When cubic SiGe$_{7}$ [P$\bar{4}$3m] is calculated with GFN1-xTB (tight binding), the incompressibility is 71 GPa.
We ran r²SCAN on monoclinic NaCaHSiO$_{4}$ [P2$_{1}$] and found that its calculated bandgap is 5.28 eV.
We ran HSE03 on the orthorhombic CrTiHfN$_{3}$(010) surface [Imm2] (8.6 Å film) (remark: doubtful) and found that its magnetic moment is 0.42 μB per atom.
When the (110) surface of CsTlClBr [P4mm] (13.7 Å film) is calculated with GGA-PBE, the CBM depth below vacuum is 1.87 eV.
When Pb6SSe5 [C2/m] is calculated with MACE-MPA-0 (machine-learned potential), the lowest optical-branch frequency at the BZ center (negative for an imaginary mode) is 26.35 cm^-1.
We ran r²SCAN on the (10$\bar{1}$0) surface of hexagonal magnesium sulphide (MgS) [P6$_{3}$mc] (10.4 Å film) and found that its VBM depth below vacuum is 6.33 eV.
In the lab, LiOH (P4/nmm) shows a volume of 9.08 Å³/atom (diffraction). We ran r2SCAN+D3(BJ) on tetragonal anhydrous lithium hydroxide (LiOH) [P4/nmm] and found that its volume per atom is 8.3 Å^3/atom.
When the (10-10) surface of TaN [P63/mmc] (7.6 Å film) is calculated with PET-OMAD-S (machine-learned potential), the surface energy σ is 2.06 J m-2.
When HfTiGe2Si2 [F222] is calculated with PW91, the N(E) within ~0.4 eV of E$_{F}$ is 0.353 states/eV per atom.
We ran GGA-PBEsol on orthorhombic HfV$_{3}$Si$_{4}$Ge$_{4}$ [C222] and found that its average distance d$_{avg}$ from Hf to the 10 nearest atoms is 2.726 Å.
When a 2D sheet of tetragonal CuSnO$_{2}$ [P4mm] (2 layers) is calculated with PBEsol+D3 (remark: doubtful), the E$_{vac}$ − E$_{F}$ is 5.08 eV.
When PdAuSn8 [C222] is calculated with PET-OMAD-S (machine-learned potential), the volume per atom is 24.1 Å^3/atom.